Calculated properties

We ran revPBE on CaF2-type nickel disilicide(110) surface (thickness t = 5.8 Å) and found that its work function φ is 4.78 eV. In the lab, NiSi2 (Fm-3m) shows a work function of 5.03 eV. When WMo2(001) surface (Fmmm) (thickness t = 13.4 Å) is calculated with DFT-PBEsol, the work function φ is 4.62 eV. When Li2Ag(11-20) surface (R3m) (thickness t = 5.9 Å) is calculated with DFT-PBEsol, the work function φ is 3.05 eV. When Mg2ZnPd(110) surface (Fm-3m) (thickness t = 4.6 Å) is calculated with DFT-PBE, the work function φ is 3.67 eV. We ran DFT-PBEsol on copper(II) oxide(101) surface (P42/mmc) (thickness t = 7.6 Å) and found that its work function φ is 5.43 eV. In the lab, CuO (C2/c) shows a work function of 5.34 eV (photoelectric threshold of semiconductor, surface possibly not fully clean). We ran DFT-PBE on TiVMnCo(110) surface (P4mm) (thickness t = 4.1 Å) and found that its work function φ is 4.30 eV. We ran DFT-PBEsol on ScAgGe(10-10) surface (P-62m) (thickness t = 9.8 Å) and found that its work function φ is 4.39 eV. When TaW2(001) surface (Fmmm) (thickness t = 13.5 Å) is calculated with DFT-r2SCAN, the work function φ is 4.91 eV. We ran DFT-PBE on a (110) thin film of BaMg2N2 (thickness ≈ 11 Å, indices referred to the ordered cell) (remark: doubtful) and found that its work function φ is 2.36 eV. We ran DFT-PBE on a (111) slab of gray tin (elemental tin) (H-terminated 11.5 Å slab) and found that its work function φ is 4.64 eV. When sodium iron arsenide(100) surface (P4/nmm) (thickness t = 9.7 Å) is calculated with DFT (LDA) (remark: doubtful), the work function φ is 3.64 eV. Measurements on NaFeAs (P4/nmm) find a work function of 2.45 eV (on the (001) face, by laser photoemission, on a cleaved crystal). We ran DFT-r2SCAN on Mn2Fe2Co(100) surface (C2/m) (thickness t = 11.5 Å) and found that its work function φ is 4.08 eV.